DFT results

With PBE0-1/3, we obtain for sulfur-site chlorine in stannite Cu2ZnGeS4 (space group I-42m) (5% Cl doping) (remark: doubtful) a computed widest DOS gap near the Fermi level EF of 2.281 eV. In experiments on undoped Cu2ZnGeS4 (stannite, I-42m), the band gap is 2.25 eV (300 K, direct).
With DFT (PBEsol), we obtain for Rb2NiF4 (space group I4/mmm) a computed widest DOS gap near the Fermi level EF of 1.619 eV and a computed HOMO-LUMO gap of 1.452 eV.
Calculations on Ge4SSe3 (space group Pm) with r²SCAN+rVV10 yield a computed widest DOS gap near the Fermi level EF of 1.109 eV and a computed HOMO-LUMO gap of 1.109 eV. Experimentally, GeS0.25Se0.75 (alloy, Pnma) has a band gap of 1.27 eV (nanostructure, diffuse reflectance).
Calculations on boron-site indium in w-BN (1 of 36 replaced) with HSEsol (remark: doubtful: the cell isn't fully relaxed) yield a computed widest DOS gap near the Fermi level EF of 6.173 eV and a computed HOMO-LUMO gap of 6.173 eV. Measurements on undoped BN (h-BN, P63/mmc) find a band gap of 6.1 eV.
Calculations on AsNbO4 (space group P21) with HISS yield a computed widest DOS gap near the Fermi level EF of 4.717 eV and a computed HOMO-LUMO gap of 4.717 eV.
Calculations on a neutral antimony-on-phosphorus antisite in Al3PAsSb (space group C2221) (supercell size: 24 atoms) with HSE06 hybrid DFT yield a computed widest DOS gap near the Fermi level EF of 1.550 eV and a computed HOMO-LUMO gap of 1.550 eV.
Calculations on a neutral lanthanum monovacancy in LaF2I (space group R-3m) (supercell size: 32 atoms) with PBE0-1/3 yield a computed widest DOS gap near the Fermi level EF of 3.004 eV, a computed HOMO-LUMO gap of 0.000 eV, a total spin magnetic moment of the cell of 1 Bohr magnetons and a highest spin moment of any atom of 0.247 Bohr magnetons.
Calculations on sulfur-site bismuth (site 1 of 2) in Sc2S3 (space group Fddd) (1 of 24 replaced) with HSE06 hybrid DFT yield a computed widest DOS gap near the Fermi level EF of 0.410 eV, a computed HOMO-LUMO gap of 0.000 eV, a total spin magnetic moment of the cell of 1 Bohr magnetons and a highest spin moment of any atom of 0.348 Bohr magnetons. When undoped Sc2S3 (Fddd) is measured, the band gap is 2.8 eV.
Calculations on mercury-site copper (site 1 of 2) in AgHg2InS4 (space group Cm) (1 of 8 replaced) with HSE06 hybrid DFT yield a computed widest DOS gap near the Fermi level EF of 0.600 eV.
With HSE06 hybrid DFT, we obtain for tetradymite-type Bi2Te2Se (space group R-3m) a computed widest DOS gap near the Fermi level EF of 0.763 eV and a computed HOMO-LUMO gap of 0.763 eV. In the lab, Bi2Te2Se (R-3m) shows a band gap of 0.3 eV.
Calculations on ScInGaN3 (space group C2/m) with HSE06 hybrid DFT yield a computed widest DOS gap near the Fermi level EF of 2.635 eV and a computed HOMO-LUMO gap of 2.635 eV.
Calculations on MgPd3O6 (space group Cmmm) with HSE06 hybrid DFT yield a computed widest DOS gap near the Fermi level EF of 1.331 eV and a computed HOMO-LUMO gap of 1.331 eV.